{"compound": "wurtzite CdS", "expt.": "static permittivity 8.9 (300 K)", "method": "DFT-PBE", "remark": "doubtful", "ε(0)": 10}
{"compound": "hexagonal LaI3", "space_group": "P63/m", "method": "DFT-PBE", "ε(0)": 11}
{"compound": "In2Al3P4As", "space_group": "R3m", "method": "DFT-PBEsol", "ε(0)": 12}
{"compound": "AlN", "space_group": "F-43m", "expt.": "AlN (F-43m): static permittivity 8.07 (film, from the ellipsometric dielectric function)", "method": "DFT (LDA)", "ε(0)": 8}
{"compound": "InGa2AlO6", "space_group": "R3", "method": "DFT-PBEsol", "ε(0)": 14}
{"compound": "cubic MgCdGa4O8", "space_group": "F-43m", "system": "(001) in-plane biaxial strain of -1%", "method": "DFT-PBE", "ε(0)": 11}
{"compound": "tetragonal ordered In0.75Al0.25P", "space_group": "P-4m2", "method": "DFT-PBEsol", "remark": "doubtful", "ε(0)": 13}
{"compound": "orthorhombic ZrSiO4", "space_group": "Cmmm", "system": "in the unit cell of TiSiO4", "expt.": "unstrained ZrSiO4 (phase not stated): static permittivity 12.6", "method": "DFT-PBE", "remark": "doubtful", "ε(0)": 21}